First-principles data

We ran r²SCAN on W₂ZnCuSr₄O₁₂ (#83) and found that its bulk modulus B is 148 GPa.
When BeTe (#129) is calculated with r²SCAN+rVV10, the bulk modulus B is 24 GPa. In the lab, BeTe (zinc blende (B3), F-43m) shows a bulk modulus of 66.8 GPa (powder, 300 K).
When In₄HgTe₂Se (#10) is calculated with r²SCAN+rVV10, the bulk modulus B is 46 GPa.
We ran r²SCAN on Ta₈Sr₂₀O₃₉ (#1) and found that its bulk modulus B is 109 GPa.
We ran r²SCAN on NaPO₃ (#2) and found that its bulk modulus B is 35 GPa.
We ran r²SCAN on AgAuAl2O4 (P-6m2) and found that its bulk modulus B is 184 GPa.
We ran r²SCAN+U on Ni₃Tl₂F₈ (#12) and found that its bulk modulus B is 37 GPa.
When Ga₄NiGd (#63) is calculated with r²SCAN, the bulk modulus B is 95 GPa.
When Ni₄YSi (#65) is calculated with r²SCAN, the bulk modulus B is 169 GPa.
We ran r²SCAN on SnRu (#198) and found that its bulk modulus B is 169 GPa.
We ran r²SCAN on HoCuGe (P63mc) and found that its bulk modulus B is 97 GPa.
We ran r²SCAN on ordered AuTe₀.₅S₀.₅ (#8) and found that its bulk modulus B is 22 GPa.
When Ti8C3N (P63mc) is calculated with r²SCAN, the bulk modulus B is 164 GPa.
When Na6O(SO4)2 (Fm-3m) is calculated with r²SCAN+rVV10, the bulk modulus B is 52 GPa.
When Ir₃GdB₂ (#191) is calculated with r²SCAN, the bulk modulus B is 263 GPa.
When Tm₂CaTe₄ (#10) is calculated with r²SCAN+rVV10, the bulk modulus B is 38 GPa.
We ran r²SCAN+rVV10 on Cu₂GeTe₂S (#44) and found that its bulk modulus B is 65 GPa.
We ran r²SCAN+rVV10 on WC-type ZrSe (P-6m2) and found that its bulk modulus B is 130 GPa.
When Ti2Sn3O10 (Cmm2) is calculated with r²SCAN, the bulk modulus B is 218 GPa.
We ran r²SCAN on AlCdSbTe (#160) and found that its bulk modulus B is 47 GPa.
When anti-Th3P4-type La₄Sb₃ is calculated with PBEsol, the bulk modulus B is 61 GPa.
We ran r²SCAN on CaSbO3 (R3) and found that its bulk modulus B is 83 GPa.
We ran r²SCAN+U on Co₇ZnB₁₆O₃₂ (#5) and found that its bulk modulus B is 191 GPa.
When FeIr5 (Cmmm) is calculated with r²SCAN, the bulk modulus B is 327 GPa.